Calculated properties

rock-salt NpS was studied in r²SCAN, where its net moment equals 2.09 μB/atom. Experimentally, UCoGe (Pnma) has a saturation moment per atom of 0.01667 μB (orthorhombic TiNiSi-type, single crystal). Within rVV10, the uranium cobalt germanide UCoGe [Pnma, No. 62] is found to have a net moment of 0.41 μB/atom. the Sc-Fe compound ScFe5 [P6/mmm, No. 191] was studied in GGA-PBEsol, where its net moment equals 1.42 μB/atom. The (110) surface of Hf2CrIn [P4/mmm] (11.5 Å film) was studied in HSE, where its net moment equals 0.32 μB/atom. Within GGA-PBEsol, the (110) face of Co-Ni compound Co4Ni3 [Immm, No. 71] (8.0 Å thin film) is found to have a net moment of 1.27 μB/atom. The (001) face of chromium aluminum telluride Cr4AlTe8 [F-43m, No. 216] (11.1 Å thin film) was studied in r²SCAN, where its net moment equals 0.85 μB/atom. Within PBEsol+SOC, KTbS2 [R-3m] is found to have a net moment of 1.48 μB/atom. the Co-Pd-Ni compound CoPdNi4 [P4mm, No. 99] was studied in GGA-PBEsol, where its net moment equals 0.77 μB/atom.